ordered Ga0.5In0.5N (P3m1, trigonal), at a pressure of 0.5 GPa by GW (G0W0 from PBE) -> calculated band gap 0.76 eV; vs experimental value: Ga0.5In0.5N (alloy, wurtzite, P63mc): band gap 1.75 eV (film, 295 K, optical absorption)
Na3LiS4 (P-3m1) by vdW-DF-cx -> calculated band gap 1.35 eV
GeAs2S2Te2 (I-4m2, tetragonal) by LAK -> calculated band gap 0.00 eV
ordered Zn2Ge0.5Si0.5O4 (I-4, tetragonal) by HSE -> calculated band gap 4.06 eV
ordered In0.5Ga0.25Al0.25N (Pm, monoclinic), -1% [010] uniaxial strain by r²SCAN -> calculated band gap 1.00 eV
WCrO6, sheet, on the lattice of WMoO6 by r²SCAN+rVV10 (remark: doubtful) -> calculated band gap 0.96 eV
ordered W0.5Mo0.5Se2 (P-6m2, hexagonal), +2% isotropic strain within the (0001) plane by HSE06@PBE -> calculated band gap 1.17 eV; vs experimental value: W0.5Mo0.5Se2 (monolayer, P63/mmc): optical gap 1.65 eV (monolayer, 12 K, photoluminescence)
FePO3 (R3m, rhombohedral), -1.5% isotropic strain within the (0001) plane by LAK -> calculated band gap 1.61 eV
ordered Ga0.5Al0.5N (P3m1, trigonal), +1% isotropic strain within the (0001) plane by HSE06@PBE -> calculated band gap 4.11 eV
rhombohedral TaBiBa2O6 by HSE06@PBE -> calculated band gap 3.69 eV; vs experimental value: TaBiBa2O6 (R-3): band gap 3.2 eV (film, 40 nm, optical absorption)
SnSi2 (Cm, monoclinic), +3.6% [100] uniaxial strain by GGA-PBEsol -> calculated band gap 0.00 eV
potassium niobium oxide (P4mm, tetragonal) by GW (G0W0 from LDA) -> calculated band gap 2.95 eV